Formula & Symmetry & Functional & Result & experimental value \\
\hline
intermetallic BaIr & P6_3/mmc & r2SCAN+rVV10 & V/N 35.5 Å³ per atom & - \\
Na2LiFeN2 (sodium lithium iron nitride) & Ibam & r2SCAN+rVV10 & magnetic moment per atom 0.00 μB/atom & - \\
Sc8SbAs3Te4 & R-3m & r2SCAN & reflectivity (450 nm) 33 %; reflectivity (550 nm) 34 %; reflectivity (633 nm) 33 %; reflectivity (650 nm) 33 % & - \\
intermetallic ZrCo4Al8 & I4/mmm & r2SCAN & shear modulus 102 GPa; tensile modulus 252 GPa; Poisson ratio 0.23; theoretical density 5.12 g/cm^3; K 155 GPa; universal anisotropy 0.20 & - \\
TlAg2ReBr8 (thallium silver rhenium bromide) & P2/m & HSE06 & theoretical smallest direct band-gap energy Eg,dir 0.60 eV & - \\
CuMg4Al9Si9O36 & P2 & r2SCAN & formation enthalpy -3.05 eV atom⁻¹ & - \\
LaAgCdF6 (lanthanum silver cadmium fluoride) & P4_2nm & r2SCAN & electron effective mass mn* (density of states) 0.58 m_e; effective density of states in the conduction band at 300 K 1.1e+19 per cm³; energy separation between the two lowest conduction bands 1.05 eV; effective mass of a hole (m*h) 8.2 m_e; hole density-of-states effective mass 25 m_e; effective density of states in the valence band at 300 K 3.1e+21 per cm³ & - \\
K3ReO4 (potassium rhenium oxide) & I-42m & r2SCAN + spin-orbit coupling & hole-band spin splitting 0.00 meV; conduction-band spin splitting 48 meV; spin-splitting coefficient αCB 0.29 eV Å & - \\
LaRuAl4Ge2 & P4/mmm & r2SCAN & absorptive part of the interband relative permittivity at 3 eV 16; absorptive part of the interband relative permittivity at 5 eV 9.0 & - \\
PbIn2Br6 (lead indium bromide) & R3 & r2SCAN+rVV10 shifted to the HSE06 gap & refractive index in the long-wavelength limit 2.15; optical dielectric constant 4.63; index of refraction at 589 nm 2.25; double refraction at long wavelengths 0.019; Δn(589 nm) 0.024; Abbe number 15 & - \\
intermetallic FeNi & P4/nmm & r2SCAN & iron site moment 2.89 μ_B; nickel site moment 0.71 μ_B & Fe0.5Ni0.5 (alloy, Fm-3m): ordered moment 2.54 μB (single crystal, for Fe, 300 K, disordered, neutron scattering); FeNi (alloy, Fm-3m): ordered moment 0.6 μB (for Ni, neutron diffuse scattering) \\
Li3Ni5OF11 & P1 & HSE06 & theoretical bandgap energy 4.43 eV & - \\
Y2Ni2IBr & P3m1 & r2SCAN+rVV10 & theoretical E_gap with SO coupling 0.00 eV & - \\
Mn5Ir & Cmmm & r2SCAN & bare conduction-electron plasma energy Ep 3.36 eV; smallest principal Drude plasma energy ħω_p 2.36 eV; lowest-energy plasmon 12.80 eV; solar-weighted absorptance of an optically thick sample 45 %; visible light transmission (VLT) through a 10 nm film 17 %; width of the photon-energy range with hyperbolic dispersion 0.00 eV & - \\
KFeUS3 (potassium iron uranium sulfide) & Cmcm & r2SCAN & magnitude of the Fe spin magnetic moment with spin-orbit coupling 2.92 μ_B; magnitude of the U spin magnetic moment with spin-orbit coupling 1.90 μ_B; net μ_spin (SOC) 1.09 μB per formula unit & - \\
Hf2Mn3Co & R-3m & r2SCAN & net magnetization 1.01 T; DOS spin polarization at EF 21 % & - \\